We ran r2SCAN+rVV10 on CaGeTe2 (Pm) and found that its density is 5.01 g/cm³, its energy above competing phases is 47 meV/atom and its cohesive energy is 3.77 eV/atom.
When Ta3AlC2 (P63/mmc) is calculated with r²SCAN, the volume is 13.2 Å³/atom. Experimentally, it has a volume of 13.18 Å³/atom (293 K, diffraction).
When the (010) Ca5P8 surface (C2/m) is calculated with r²SCAN, the surface energy is 0.72 J/m2.
When KSnSb (P63mc) is calculated with HSE06, the calculated least direct gap is 0.72 eV and the calculated band gap with spin-orbit coupling is 0.56 eV. Experimentally, KSnSb (P63mc) has a band gap of 0.54 eV (powder, diffuse reflectance).